DFT results

CeCoSi (space group #129), +1.5% uniaxial strain along [001] | LDA (VWN) | net spin moment 0.00 Bohr magnetons per atom
digadolinium carbide (space group #166), -3% uniaxial strain along [0001] | PBEsol+SOC | net spin moment 5.09 Bohr magnetons per atom [measured: unstrained Gd2C (anti-CdCl2-type layered rhombohedral, R-3m): saturation moment per atom = 5.2 μB (single crystal, 2 K, vibrating sample magnetometry)]